Simulation summary

Crystal	Symmetry	Case	Theory	Remark	Result	observed
GdBiS3	Pnma	-	DFT (r2SCAN)	-	bulk modulus 45 GPa	-
CaZn2Ga	#62	-	DFT (r2SCAN)	-	density 5.32 g/cm³; energy above competing phases 26 meV/atom; cohesive energy 2.35 eV/atom; states at Fermi level 0.30 per eV per atom	-
Ca2BiCrO6(010) surface	#36	-	r2SCAN+rVV10	about 0.9 eV less on a face of like energy	semilocal electron affinity 4.42 eV; semilocal ionisation energy 4.88 eV	-
Pb2ZnO2Cl2	C2/m	scheme: MBD-FI, parts: layers	HSE06 without dispersion (on r2SCAN+rVV10's structures)	-	exfoliation energy in HSE06 without a dispersion term 4.6 meV/Å²	-
Hg2GeTe4(001) surface	#82	-	r2SCAN+rVV10	may be polar	surface energy 0.56 J/m²	-
Ba8PbGe7O24	P1	-	hybrid DFT (HSE06)	-	net moment 0.00 μB per atom	-
Li7TaO6	#146	-	the study of doping limits (r2SCAN, against HSE06's band edges)	-	n-type doping limit below the conduction-band bottom 1.36 eV; p-type doping limit above the valence-band top 2.26 eV	-
Bi4Mn3ScO12	#5	-	DFT (r2SCAN)	-	bulk modulus 99 GPa	-
Na2CdSiO4	#7	point defect V_O[0]	r2SCAN with the RPA's correction	-	energy of a vacancy of O with the RPA's correction 5.02 eV	-
MgCoP4O12	#15	-	r2SCAN+U	-	largest atomic moment 2.63 μB; magnetisation 0.00 T; lead of parallel spins over the best other order -2 meV per magnetic atom	-
beta-hafnium molybdate	#15	-	r2SCAN+rVV10, averaged at 300 K	-	mean hole mass 3.49 mₑ	-
SrZn2As2	#164	-	hybrid DFT (HSE06)	-	volume 22.6 Å³ per atom	-
Ti9C2O4	#165	-	DFT (r2SCAN)	-	elongation of the equilibrium shape 1.09; flatness of the equilibrium shape 1; share of the equilibrium shape on its main form of face 41.5 %; mean surface energy of the equilibrium shape 2.04 J/m²; formation energy of a 5 nm particle -1.629 eV per atom; sphericity of the equilibrium shape 0.96	-
CoGa2Se4	P-3m1	-	r2SCAN+rVV10	-	density 5.52 g/cm³; energy above competing phases 33 meV/atom; cohesive energy 3.68 eV/atom; states at Fermi level 0.17 per eV per atom	-
strontium arsenate (Sr3(AsO4)2)	#166	(01-18)-oriented surface	DFT (r2SCAN)	-	surface energy 0.78 J/m²	-
perovskite scandium chromite	-	-	r2SCANh	-	largest atomic moment 2.37 μB; magnetisation 0.00 T; lead of parallel spins over the best other order -17 meV per magnetic atom	ordered moment = 2.7 μB (for Cr, at 1.5 K, by neutron diffraction, on a powder)
Na3Sn4S8	#12	-	r2SCAN+rVV10	-	density 3.89 g/cm³; energy above competing phases 76 meV/atom; cohesive energy 3.56 eV/atom; states at Fermi level 0.50 per eV per atom	-
SbAs3Se6	#11	-	an optimally tuned hybrid with spin-orbit coupling	-	calculated band gap 0.85 eV	-
DyTl3	#221	-	DFT (r2SCAN)	-	energy of formation -0.30 eV per atom	formation enthalpy = -32.6 kcal/mol (AuCu3 type, 298 K, DTA)
Tl24CdZn7Cl40	#119	-	HSEsol	-	calculated band gap with spin-orbit coupling 3.66 eV; density 5.78 g/cm³; energy above competing phases 4 meV/atom	-
NbWO5	#15	-	HSEsol	-	volume 11.9 Å³ per atom	-
cubic mercury telluride	#216	-	DFT (r2SCAN)	-	net moment 0.00 μB per atom	-
Nb3SeS3	#176	-	r2SCAN+rVV10	-	volume 20.3 Å³ per atom	-
AgCuCdSiS4	#82	-	DFT (r2SCAN)	-	electronic permittivity by r2SCAN 6.46	-
Sr2Ir2O7	Fd-3m	-	DFT (r2SCAN)	-	net moment 0.09 μB per atom	-
Er2Mo2C3	#12	-	r2SCAN+rVV10	-	energy of formation -0.52 eV per atom	-
TlCu4Te3(103) surface	#123	-	DFT (r2SCAN)	-	surface energy 0.18 J/m²	-
Co47Ga16Bi	Fmm2	-	DFT (r2SCAN)	-	shear modulus 82 GPa; Young's modulus 213 GPa	-
Mn31MoN32	#139	-	DFT (r2SCAN)	-	largest atomic moment 3.41 μB; magnetisation 0.04 T; size of the spin polarisation at Fermi level 2 %; lead of parallel spins over the best other order -100 meV per magnetic atom	-
Bi8PdGe7Se20	#8	-	r2SCAN+rVV10	-	density 6.92 g/cm³; energy above competing phases 75 meV/atom; cohesive energy 3.28 eV/atom	-
MgZnSi2As4	#82	-	DFT (r2SCAN)	-	density 4.12 g/cm³; energy above competing phases 14 meV/atom; cohesive energy 3.34 eV/atom	-
FeRh7	#212	-	DFT (r2SCAN)	-	volume 13.6 Å³ per atom	-